DFT results

[MACE-MPA-0 (machine-learned potential)] ordered KAlSe1.5S0.5 (space group No. 6) (remark: without LO-TO splitting): maximum zone-center phonon frequency (no LO-TO splitting) = 450 cm⁻¹
[PBEsol] ZrPd2Co (space group No. 123): minimum optical phonon frequency ω_min at the Γ point (imaginary modes negative) = 133.3 cm⁻¹
[r2SCAN+SOC] Lu8O8H7F (space group No. 160): m_e* = 0.87 m₀
[r²SCAN] CoLi7 (space group No. 225) (remark: not the ground state; doubtful): longitudinal sound speed in the polycrystalline material = 5.040 km s⁻¹, polycrystalline transverse sound velocity = 2.882 km s⁻¹, Debye characteristic temperature from elastic data = 365.8 K
[TM] NbSn2Se4Te2 (space group No. 156) (remark: doubtful: it includes the strain energy of another functional's geometry): ΔH_f = -0.28 eV per atom
[PET-OMAD-S (machine-learned potential)] Y2Zn2In (space group No. 127): bulk modulus B = 66 GPa
[MACE-MPA-0 (machine-learned potential)] Lu3PdNi2 (space group No. 123): volume per atom = 18.9 Å^3/atom
[PET-OMat-S (machine-learned potential)] CdSnTe2 (space group No. 123), using the PbSnTe2 cell parameters: bulk modulus B = 24 GPa
[MEAM (force field)] Co2Al3 (space group P-3m1), +1% biaxial strain in the (11-20) plane: volume per atom = 13.8 Å^3/atom
[SevenNet-0+D3(BJ) (machine-learned potential)] ordered Ga0.8Al0.2As0.6Sb0.4 (space group No. 44): G_Hill = 20.89 GPa, Young's modulus (Voigt–Reuss–Hill average) = 55.79 GPa, isotropic Poisson ratio (VRH) = 0.335, hardness (Vickers, empirical estimate) = 3.155 GPa, longitudinal sound speed in the polycrystalline material = 4.046 km s⁻¹, polycrystalline transverse sound velocity = 2.014 km s⁻¹
[PET-OMat-S (machine-learned potential)] Sc3InN2 (space group P63/mmc) (remark: without LO-TO splitting): maximum zone-center phonon frequency (no LO-TO splitting) = 529 cm⁻¹
[r²SCAN] La2CoPtO6 (space group No. 14), ferromagnetic: magnetization M = 0.30 μB/atom
[HSE12] TiNi5Cu2 (space group No. 139), (001)-plane biaxial strain: +1.6%: electronic DOS in a window of about ±0.2 eV centered on the Fermi energy = 0.171 states/eV per atom, energy relative to the unstrained structure = 2.344 meV/atom, mean in-plane normal stress in the tension-positive convention = 2.054 GPa
[HSE06+D3] C2HgN2 (space group No. 122), under 4 GPa: calculated lowest direct band-gap energy E_dir = 6.096 eV, harmonic average of the effective mass of holes over crystal directions = 2.129 m₀
[SevenNet-0 (machine-learned potential)] CdHg2S3 (space group Cc): volume per atom = 26.9 Å^3/atom
[r²SCAN] ordered Mg0.2Cd0.4Hg0.4S (space group No. 160), under 6 GPa: m_e* = 0.13 m₀
[PBEsol] vacancy-ordered double perovskite Cs2PtCl6 (space group Fm-3m), +1.6% uniaxial strain along [110], other dimensions held: calculated lowest direct band-gap energy E_dir = 1.974 eV [lab value: unstrained Cs2PtCl6 (Fm-3m): optical gap = 2.16 eV (powder)]
[HSE06] Nb5WCo4 (space group P4/mmm): volume per atom = 14.4 Å^3/atom
[mTASK] ZrTiWTe6 (space group No. 162): electronic DOS in a window of about ±0.4 eV centered on the Fermi energy = 0.382 states/eV per atom
[PBEsol] ZrSnSe4, sheet, -0.5% biaxial strain in its plane: vacuum work function = 5.84 eV
[HSEsol] MgZrN2 (space group No. 141): calculated lowest direct band-gap energy E_dir = 1.501 eV
[HSE06] Ta5Nb4 (space group No. 69): volume per atom = 18.0 Å^3/atom
[EAM (force field)] AgCo4 (space group No. 87), (001)-plane biaxial strain: +3%: volume per atom = 12.6 Å^3/atom
[r2SCAN+D4] BaSr2O3 (space group C2/c): harmonic average of the effective mass of holes over crystal directions = 1.709 m₀, energy relative to the Immm ordering = -0.576 meV/atom